Q: What does MACE-MPA-0 (machine-learned potential) give for Cd$_5$HgS$_3$Te$_3$ [Cm]?
A: The isotropic shear modulus μ (Hill approximation) is 13.60 GPa, the E$_{Hill}$ is 36.56 GPa, the ν$_{VRH}$ is 0.344, the isotropic aggregate V$_P$ is 3.222 km s⁻¹, the aggregate shear-wave velocity V$_S$ is 1.573 km s⁻¹ and the θ$_D$ from elastic constants is 167.0 K.

Q: What does PBEsol give for CoAu$_7$ [I4/mmm] (with the lattice vectors of CoPd$_7$)?
A: The magnetic moment per atom is 0.17 Bohr magnetons per atom.

Task: estimate the HSE06 result for Mn$_{13}$Fe$_3$ [Amm2] (+2.4% (100) biaxial strain, out-of-plane dimension fixed).
Answer: average DOS within approximately ±0.4 eV of the Fermi level 0.429 states/eV per atom, spin polarization around the Fermi energy -46.15 % and largest local magnetic moment (spin contribution) 3.643 μ_B

Q: What does PBE0-1/3 give for Ba$_2$UCdO$_6$ [Fm$\bar{3}$m]?
A: The calculated direct gap E$_g$,dir is 5.444 eV.

Q: What does r²SCAN give for La$_2$Y$_3$LuO$_9$ [P3m1] (uniaxial [0001] strain of -3.6%)?
A: The mean transverse normal strain is 0.980 %.

Q: What does PBEsol give for ordered Cu$_2$Cd$_{0.5}$Hg$_{0.5}$I$_4$ [Amm2]?
A: The volume per atom is 31.7 Å^3/atom.

Task: estimate the MACE-MPA-0 (machine-learned potential) result for TiAg$_2$Al [P4/mmm] (remark: without LO-TO splitting).
Answer: highest optical phonon frequency at Γ 233 cm⁻¹

Task: estimate the PBEsol+D3(BJ) result for chalcopyrite silver gallium selenide (+2.25% [110]/[001] shear strain).
Answer: calculated band-gap energy 0.27 eV
As measured, unstrained AgGaSe2 (I-42d) has a band gap of 1.8 eV (powder, optical band gap).

Task: estimate the evGW0@r2SCAN result for ordered Si$_{0.375}$Ge$_{0.625}$ [R3m] (under biaxial strain of -1.5% in the (0001) plane).
Answer: calculated band-gap energy 0.90 eV

Q: What does r²SCAN give for KHgF$_3$ [Pm$\bar{3}$m]?
A: The volume per atom is 18.4 Å^3/atom.
As measured, KHgF3 (Cmmm) has a volume of 17.15 Å³/atom (diffraction).

Task: estimate the r²SCAN result for mu-Ta$_7$Co$_6$ (under biaxial strain of -1% in the (0001) plane).
Answer: ε$_⊥$ (normal to the (0001) plane) 0.761 %

Q: What does HSEsol give for La$_2$MnZnAs$_2$S$_2$ [P$\bar{4}$m2]?
A: The largest local magnetic moment (spin contribution) is 4.227 μ_B.

Task: estimate the PBEsol+DMFT result for Rh$_2$BiAsS$_2$ [P2$_1$].
Answer: calculated band-gap energy 0.74 eV

Q: What does PBEsol give for LuPt$_2$Al [Fm$\bar{3}$m] (remark: without LO-TO splitting)?
A: The highest optical phonon frequency at Γ is 214 cm⁻¹.

Task: estimate the LDA result for Ga$_7$N$_3$As$_4$ [R3m] (under 16 GPa).
Answer: average DOS within approximately ±0.4 eV of the Fermi level 0.090 states/eV per atom

Task: estimate the r2SCAN+D3(BJ) result for ordered In$_{0.4}$Ga$_{0.6}$As$_{0.2}$Sb$_{0.8}$ [R3m].
Answer: heat of formation -0.23 eV/atom

Task: estimate the optPBE-vdW result for NaNdO$_2$ [R$\bar{3}$m] (under 9 GPa).
Answer: magnetic moment per atom 0.75 Bohr magnetons per atom

Q: What does PBEsol give for Mg$_2$ZnGeO$_4$ [C2/m] (remark: without LO-TO splitting)?
A: The highest optical phonon frequency at Γ is 516 cm⁻¹.

Task: estimate the GW (G0W0 from r2SCAN) result for BeZnHg3Te5 [Pm] (-3% biaxial strain in the (001) plane, other dimensions held).
Answer: calculated band-gap energy 0.84 eV

Task: estimate the r²SCAN result for Co$_2$PtPd [P4/mmm].
Answer: lowest zone-centre optic mode frequency (negative when imaginary) 57.65 cm⁻¹

Task: estimate the PBEsol result for Cr$_3$Pt$_7$ [C2/m].
Answer: average DOS within approximately ±0.2 eV of the Fermi level 1.128 states/eV per atom, spin polarization around the Fermi energy 60.78 % and largest local magnetic moment (spin contribution) 2.691 μ_B
Measurements on Cr0.3Pt0.7 (alloy, Cu3Au type, Pm-3m) find an ordered moment of 2.56 μB (for Cr, 298 K, Cr moment assumed equal on Cr and Pt sites, neutron diffraction and magnetization).

Task: estimate the HSE06 result for Ba3Hf2Se7 [I4/mmm].
Answer: calculated direct gap E$_g$,dir 1.345 eV

Q: What does HSE06 give for GaSiO$_3$ [P$\bar{3}$1m] (+2.25% [1$\bar{1}$00]/[0001] shear strain)?
A: The conduction-band effective mass is 0.40 mₑ.

Task: estimate the PBEsol result for TiV$_3$Mn$_8$ [P$\bar{4}$m2].
Answer: volume per atom 11.6 Å^3/atom